At the WC level, PdInSn2 in P-3m1 shows a cell volume per atom of 24 A^3/atom. At the GGA-PBEsol level, ZnGeAl in P4mm shows a cell volume per atom of 17 A^3/atom. According to PET-OMat-S (machine-learned potential), CaSnMoO6 in P312 has a cell volume per atom of 14 A^3/atom. According to GGA-PBEsol, ordered In0.8Al0.2P in Cm (-2.25% uniaxial strain along [010]) has a cell volume per atom of 24 A^3/atom. At the GGA-PBE level, ordered In0.5Ga0.5P in Pmc21 shows a cell volume per atom of 24 A^3/atom. At the GGA-PBEsol level, Hf2RhGa in Pmmm shows a cell volume per atom of 17 A^3/atom. In experiments on unstrained MnCr2O4 (Fd-3m), the volume is 10.72 Å³/atom (diffraction). At the PET-OMat-S (machine-learned potential) level, MnCr2O4 (manganese(II) chromite) in I41md (-1.5% biaxial strain in the (100) plane) shows a cell volume per atom of 11 A^3/atom. At the GGA-PBE level, Au2AgInSn4 in Pmn21 (at 0.5 GPa) shows a cell volume per atom of 25 A^3/atom. According to GGA-PBE, In3Ga3AlSb7 in R3m (-2% uniaxial strain along [0001]) has a cell volume per atom of 32 A^3/atom. At the MACE-MPA-0 (machine-learned potential) level, Zr5CN4 in C2/m (+3% biaxial strain in the (100) plane) shows a cell volume per atom of 13 A^3/atom. According to optB88-vdW, ordered W0.5Mo0.5STe in P-6m2 has a cell volume per atom of 22 A^3/atom. Measurements on GaN (P63mc) find a volume of 11.52 Å³/atom (diffraction). At the PBE+D3(BJ) level, GaN (gallium mononitride) in P-6m2 shows a cell volume per atom of 10 A^3/atom.